DFT results

We ran LDA on Al2PBr in R-3m, rhombohedral and found that its electronic DOS in a window of about ±0.2 eV centered on the Fermi energy is 0.433 states/eV per atom.
When PtFe in R-3m is calculated with PBE, the electronic DOS in a window of about ±0.2 eV centered on the Fermi energy is 0.814 states/eV per atom, the avg. Fermi velocity vF is 4.251 10⁵ m/s, the spin polarisation near the Fermi level is -54.94 % and the maximum local spin moment is 2.892 μB. Experiment gives PtFe (P4/mmm) an ordered moment of 2.8 μB (for Fe).
When Ru3Mo in Pm-3m, cubic is calculated with PBEsol, the electronic DOS in a window of about ±0.2 eV centered on the Fermi energy is 0.893 states/eV per atom, the avg. Fermi velocity vF is 5.094 10⁵ m/s, the modulus of rigidity (Hill average) is 179.6 GPa, the E_Hill is 455.6 GPa, the C11 is 482.8 GPa and the C12 is 251.3 GPa.
When zinc-blende TaN in F-43m is calculated with PBEsol, the electronic DOS in a window of about ±0.2 eV centered on the Fermi energy is 0.593 states/eV per atom and the avg. Fermi velocity vF is 4.069 10⁵ m/s.